With DFT-HSE06, we obtain for MgTlO6I (space group P312) (at 8 GPa) (remark: without LO-TO splitting) a highest optical phonon frequency at Γ of 784 cm⁻¹.
Calculations on rhombohedral Ba$_{2}$MgCu (space group R3m, #160) with HISS (remark: without LO-TO splitting) yield a highest optical phonon frequency at Γ of 201 cm⁻¹.
As measured, PdSe2 (orthorhombic puckered pentagonal layered, Pbca) at ambient pressure has a highest zone-centre phonon of 271.5 cm⁻¹ (300 K, Raman). Calculations on pyrite-type palladium diselenide (at 4 GPa) with PET-OMAD-S (machine-learned potential) (remark: without LO-TO splitting) yield a highest optical phonon frequency at Γ of 199 cm⁻¹.
Calculations on Cu2SiS2Se (space group Imm2) with DFT-PBEsol (remark: without LO-TO splitting) yield a highest optical phonon frequency at Γ of 531 cm⁻¹.
Calculations on tetragonal InAl$_{2}$NAs$_{2}$ (space group I$\bar{4}$m2, #119) (+3% biaxial strain in the (001) plane) with DFT-r2SCAN (remark: without LO-TO splitting) yield a highest optical phonon frequency at Γ of 436 cm⁻¹.
With DFT-r2SCAN, we obtain for orthorhombic GeSiO$_{4}$ (space group Cmmm, #65) (remark: without LO-TO splitting) a highest optical phonon frequency at Γ of 906 cm⁻¹.
With PBEsol+D3, we obtain for tetragonal BSi$_{2}$P (space group I$\bar{4}$2d, #122) (remark: without LO-TO splitting) a highest optical phonon frequency at Γ of 779 cm⁻¹.
Calculations on tetragonal NbZrGe$_{2}$As$_{2}$ (space group P4mm, #99) with DFT-HSE06 (remark: without LO-TO splitting) yield a highest optical phonon frequency at Γ of 271 cm⁻¹.
With DFT-HSE06, we obtain for Nb2Pt (space group I4/mcm) (+0.8% biaxial strain in the (001) plane) (remark: without LO-TO splitting) a highest optical phonon frequency at Γ of 276 cm⁻¹.
Calculations on tetragonal NbRuAl$_{2}$ (space group P4/mmm, #123) with MACE-MPA-0 (machine-learned potential) (remark: without LO-TO splitting) yield a highest optical phonon frequency at Γ of 348 cm⁻¹.
Calculations on tetragonal LaScGa$_{2}$ (space group P4/mmm, #123) (+1% uniaxial strain along [001], other dimensions held) with DFT-PBEsol (remark: without LO-TO splitting) yield a highest optical phonon frequency at Γ of 199 cm⁻¹.
Calculations on cubic VPt (space group Pm$\bar{3}$m, #221) (on the lattice of VRu) with DFT-PBEsol (remark: without LO-TO splitting) yield a highest optical phonon frequency at Γ of 189 cm⁻¹.
Calculations on SrMgAg5 (space group I-4m2) with DFT-HSE06 (remark: without LO-TO splitting) yield a highest optical phonon frequency at Γ of 247 cm⁻¹.
With DFT-r2SCAN, we obtain for rhombohedral FrYSe$_{2}$ (space group R$\bar{3}$m, #166) (remark: without LO-TO splitting) a highest optical phonon frequency at Γ of 202 cm⁻¹.
Calculations on orthorhombic Zr$_{3}$C (space group Immm, #71) with MACE-MPA-0 (machine-learned potential) (remark: without LO-TO splitting) yield a highest optical phonon frequency at Γ of 453 cm⁻¹.
Calculations on monoclinic CdPb$_{2}$SnTe$_{4}$ (space group P2/m, #10) with DFT-r2SCAN (remark: without LO-TO splitting) yield a highest optical phonon frequency at Γ of 112 cm⁻¹.